How well do first-principles methods describe LuCd3 (Cmcm)?

Volume
- calculated, r2SCAN: 22.44 Å³/atom
- measured: 22.39 Å³/atom (diffraction)